Computed values

formula  symmetry  theory  remark  net magnetization [Bohr magnetons per atom]  experimental value
MgO  Pm-3m  PBE0  -  0.00  -
olivine-type NaGdGeO4  -  DFT (r2SCAN)  the magnetic order is undecided  0.00  saturation moment per atom 1.01 μB (polycrystal, in a saturating field, 0.4 K, saturation magnetisation in fields up to 7 T)
TmPd2Si  Pnma  DFT (r2SCAN)  4f moments left out  0.00  -
CaB2O4  Pbcn  r2SCAN+rVV10  -  0.00  -
Hf2Se  Pnnm  DFT (r2SCAN)  -  0.00  -
BiMg2O2(PO4)  Pnma  DFT (r2SCAN)  -  0.00  -
KPd4F12  Im-3  DFT (r2SCAN)  -  0.00  -
Ba2Nd3Te6  C2/m  r2SCAN+rVV10  4f moments left out  0.00  -